First-principles data

At the HSE level, monoclinic BiMnO3 (space group C2/c) shows a theoretical direct band gap of 2.20 eV. When it is measured, the band gap is 0.9 eV (monoclinic distorted perovskite, powder, soft X-ray emission and absorption).
At the r2SCAN+rVV10 level, AgSb2F12 (space group P-1) shows an rms displacement of Ag along the a axis at 298 K of 0.124 angstrom, an RMS atomic displacement (Ag, b axis, 298 K) of 0.114 angstrom, a r.m.s. amplitude of thermal vibration of Ag along the c-axis at T = 298 K of 0.129 angstrom, an rms displacement of Sb along the a axis at 298 K of 0.124 angstrom, an RMS atomic displacement (Sb, b axis, 298 K) of 0.114 angstrom and a r.m.s. amplitude of thermal vibration of Sb along the c-axis at T = 298 K of 0.111 angstrom.
At the r²SCAN level, Ir-193 Moessbauer spectrometry of orthorhombic LaIrAl (space group Pbcm) shows an Ir Mössbauer ΔE_Q of 4.33 mm/s, a V_zz at the Ir nucleus of 26.8 ×10²¹ V/m² and an asymmetry parameter of the electric field gradient at Ir of 0.55.
At the r2SCAN + SOC level, triclinic Fe4CoNi7 (space group P-1) shows a Co orbital magnetic moment (spin quantization axis along [0.43 1 0.37]) of 0.078 μB and a Co orbital magnetic moment (spin quantization axis along [1 −0.10 −0.38]) of 0.074 μB.
At the r2SCAN with HSE06 band edges level, interstitial Sc in YScO3 (space group Ibca) (in the growth that favours it most) shows a formation energy at the VBM for charge state +1 of -1.17 eV.
According to r2SCAN with HSE06 band edges, Nb on Zr's site in Zr3N4 (space group Pnma) (site 4c at 0.07 0.25 0.12, in equilibrium with the phases into which the crystal would decompose) (remark: further charges may be stable) has a formation energy at the VBM for charge state +1 of -1.31 eV and a formation energy at the VBM for charge state 0 of 0.65 eV.
At the r2SCAN with HSE06 band edges level, Mo on W's site in WO3 (space group Pbcn) (in the growth that favours it most) shows a formation energy at the VBM for charge state 0 of 0.08 eV, a formation energy at the VBM for charge state -1 of 3.22 eV and a formation energy at the VBM for charge state -2 of 6.37 eV.
At the r2SCAN with HSE06 band edges level, Nb replacing Hf in monoclinic Ag3HfF7 (space group Cm) (in the growth limit that most favours this defect) (remark: further charges may be stable) shows a formation energy at the VBM for charge state +1 of -1.63 eV.
At the HSE level, monoclinic Ca3PaN4 (space group P2/c) shows a theoretical bandgap energy of 0.53 eV.
At the r²SCAN level, orthorhombic Nb3WIr4 (space group Pmmm) shows a V_zz at the W nucleus of -3.32 ×10²¹ V/m² and an asymmetry parameter of the electric field gradient at W of 0.91.
At the r2SCAN+rVV10 level, tetragonal niobium arsenide (001)/cubic silver hexafluoroantimonate (100) shows a dipole potential step across the interface of -0.66 eV.
According to r²SCAN, Au-197 Moessbauer spectrometry of rhombohedral Co3AuSi6 (space group R-3m) has an Au Mössbauer ΔE_Q of -4.69 mm/s, a V_zz at the Au nucleus of -44.2 ×10²¹ V/m² and an asymmetry parameter of the electric field gradient at Au of 0.00.
At the r2SCAN+U+rVV10 shifted to the HSE06 gap level, monoclinic CaFeCl6 (space group C2/c) shows a refractive index along the b axis at 589 nm of 2.08, a real part of the refractive index at 589 nm with the electric field 23° off the a axis of 2.00 and a refractive index (589 nm, 30° from c) of 4.15.
According to r2SCAN+rVV10 with HSE06 band edges, Mo replacing vanadium in orthorhombic V2O5 (space group Cmcm) (host decomposition products as atomic reservoirs) (remark: further charges may be stable) has a formation energy ΔE_f with the Fermi level at the center of the bandgap of 0.14 eV.
At the r2SCAN with HSE06 band edges level, a missing Nb atom in Wadsley–Roth Nb9O21(PO4) (space group I-4) (at (0.11, 0.67, -0.0), Wyckoff 8g, synthesis conditions most conducive to this defect) (remark: By its imaginary polar vibration the perfect crystal would distort at 0 K, and these numbers are for the undistorted form) shows a formation energy at the VBM for charge state +1 of 5.17 eV, a formation energy at the VBM for charge state 0 of 6.25 eV, a formation energy at the VBM for charge state -1 of 7.85 eV, a formation energy at the VBM for charge state -2 of 10.78 eV and a formation energy at the VBM for charge state -5 of 16.11 eV.
According to GGA-PBEsol, cubic Ti4Ni2O (space group Fd-3m) has a local spin moment on Ti of 0.12 μB.